Computed values

Task: estimate the r2SCAN+U result for CaNi₈Co₃P₈O₃₂ (P1) (remark: the magnetic order is undecided).
Answer: largest atomic moment 2.62 μB, magnetisation 0.14 T and lead of parallel spins over the best other order -4 meV per magnetic atom

Q: What does DFT (r2SCAN) give for a (100)-oriented pyrite-type osmium ditelluride surface?
A: The adsorption energy of O by r2SCAN is 1.413 eV, the adsorption energy of OOH by r2SCAN is 3.26 eV and the adsorption energy of O less that of OOH by r2SCAN is -1.85 eV.

Task: estimate the r2SCAN+rVV10 result for a (111)-oriented SnCaSe₂ surface (P4/mmm).
Answer: surface energy 0.6 J/m2

Q: What does DFT (r2SCAN) give for a Pᵢ center in alpha-silicon nitride?
A: The binding energy of one added P atom is -5.61 eV, the volume that one added P atom takes up is 7.1 Å³ and the change of the cell's net moment with one P atom added is 1 μB.

Task: estimate the DFT (r2SCAN) result for SnHPO₃ (tin(II) phosphite) (Cc).
Answer: volume 15 Å³/atom
Measurements on it find a volume of 14.62 Å³/atom (295 K, diffraction).

Task: estimate the BEEF-vdW against the same mixture relaxed again result for Tb2Ni2Sn (Immm) (compare: mixture).
Answer: energy in BEEF-vdW above the mixture of its competing phases -15 meV per atom

Q: What does r2SCAN+rVV10 give for Sr2Cd6Sn3 (P-62m)?
A: The energy of formation is -0.4 eV/atom.

Q: What does hybrid DFT (HSE06) give for Ga₂Sr₃As₄ (C2/c)?
A: The calculated least direct gap is 1.46 eV.

Task: estimate the DFT (PBEsol) result for Hf₂₃CaN₁₂ (Pmm2).
Answer: volume 15 Å³/atom

Task: estimate the r2SCAN+rVV10 result for Rb2S3 (Cmc21).
Answer: bulk modulus 19 GPa

Q: What does r2SCANh give for corundum-type indium oxide?
A: The volume is 13 Å³/atom.
In experiments on it, the volume is 12.61 Å³/atom (diffraction).

Task: estimate the r2SCAN+rVV10, with faces that a learned potential relaxed and DFT didn't result for Al₃Hf₅ (P6₃/mcm).
Answer: formation energy of a 5 nm particle, from slabs that a learned potential relaxed and DFT didn't -0.013 eV per atom

Q: What does r2SCAN+rVV10 give for CuAg₂AsS₄ (I-4)?
A: The volume is 21 Å³/atom.

Q: What does RPBE give for a (010)-oriented Au₅Pd₆Nb surface (Cmmm)?
A: The work function is 4.8 eV.

Task: estimate the HSE06+D3 result for As₂S₃ (arsenic trisulfide) (Pnma).
Answer: net moment 0.0 μB/atom

Task: estimate the DFT (r2SCAN) result for Mg₂Ca₂As₃ (C2/m).
Answer: shear modulus 35 GPa and Young's modulus 85 GPa